Q: What does RPA@r²SCAN give for Au2AsSe [R-3m, rhombohedral]?
A: The energy of formation is 0.16 eV/atom.

Q: What does PBEsol+DMFT give for BiCrBr6 (bismuth chromium bromide) [C2, monoclinic]?
A: The largest lasting moment of a d shell in the paramagnet is 3.136 μB and the largest instantaneous moment of a d shell is 3.305 μB.

Q: What does AM05 give for Zn2HgS2Te [I-4m2, tetragonal] (under 3 GPa)?
A: The calculated smallest direct gap is 0.682 eV.

Q: What does MS2 give for Nb7Pb intermetallic [I4/mmm, tetragonal]?
A: The reflectance at 589 nm is 58.76 %, the refractive index at 589 nm is 3.004, the extinction coefficient at 589 nm is 3.620, the refractive index at 193 nm is 1.115 and the extinction coefficient at 193 nm is 2.724.

Task: estimate the r2SCAN meta-GGA result for W2Ru5 intermetallic [R-3m, rhombohedral] (+2.4% equibiaxial strain in (0001), other strain components zero).
Answer: density of states within about 0.2 eV of the Fermi level 1.129 states/eV per atom, energy relative to the unstrained cell 35.40 meV/atom and mean in-plane stress, positive in tension 15.31 GPa

Task: estimate the r2SCAN meta-GGA result for Cr3Ir13 [Amm2].
Answer: density of states within about 0.4 eV of the Fermi level 0.850 states/eV per atom, spin polarisation near the Fermi level 12.71 % and largest spin moment on one atom 2.485 μB

Task: estimate the DFT (PBEsol) result for MnAu5 intermetallic [Amm2, orthorhombic].
Answer: volume 16.6 Å³/atom

Q: What does HSE06 hybrid DFT give for Ca3SiO [Pnma] (+1% biaxial strain in the (010) plane)?
A: The volume is 21.2 Å³/atom.
As measured, unstrained Ca3SiO (Pnma) has a volume of 20.98 Å³/atom (diffraction).